Computed values

At the DFT (r2SCAN) level, NiSi₃P₄ (#121) shows a mean atomic volume of 17.3 Å3/atom. In the lab, it shows a volume of 17.22 Å³/atom (diffraction). At the DFT (PBEsol) level, Hf₂CO (#164) shows a mean atomic volume of 11.9 Å3/atom. At the DFT (PBEsol) level, B1 CaS shows a mean atomic volume of 22.4 Å3/atom. Measurements on it find a volume of 23.03 Å³/atom (diffraction). According to SCAN, PdS (palladium sulfide) (#131) has a mean atomic volume of 18.6 Å3/atom. Experiment gives PdS (P42/m) a volume of 17.08 Å³/atom (diffraction). According to PET-MAD-S 1.6 (machine-learned potential), Cs₂GeCl₆ (#225) has a mean atomic volume of 30.6 Å3/atom. In the lab, it shows a volume of 29.56 Å³/atom (diffraction). According to PW91, KYS₂ (potassium yttrium sulfide) (#166) ((0001) in-plane biaxial strain of +0.75%) has a mean atomic volume of 26.4 Å3/atom. Experimentally, unstrained KYS2 (R-3m) has a volume of 25.54 Å³/atom (293 K, diffraction). According to DFT (PBE), AgAlS₂ (silver aluminum sulfide) (#156) ([0001] axis strained uniaxially by -0.75%) has a mean atomic volume of 18.6 Å3/atom. When unstrained AgAlS2 (P3m1) is measured, the volume is 18.14 Å³/atom (diffraction). According to PET-OMAD-S (machine-learned potential), CdHgTe₂ (cadmium mercury telluride) (#160) has a mean atomic volume of 34.4 Å3/atom. According to DFT (PBEsol), anatase TiO₂ (#141) (at a pressure of 5 GPa) has a mean atomic volume of 11.0 Å3/atom. In the lab, TiO2 (I41/amd) at ambient pressure shows a volume of 11.35 Å³/atom (298 K, diffraction). At the CHGNet 0.3.0 (machine-learned potential) level, α-Ti (#194) shows a mean atomic volume of 17.4 Å3/atom. Experiment gives it a volume of 17.66 Å³/atom (diffraction). According to DFT (PBEsol), Al₂InN₃ (aluminum indium nitride) (#164) has a mean atomic volume of 9.7 Å3/atom. At the DFT (PBEsol) level, ScGaN2 (Cm) shows a mean atomic volume of 12.4 Å3/atom.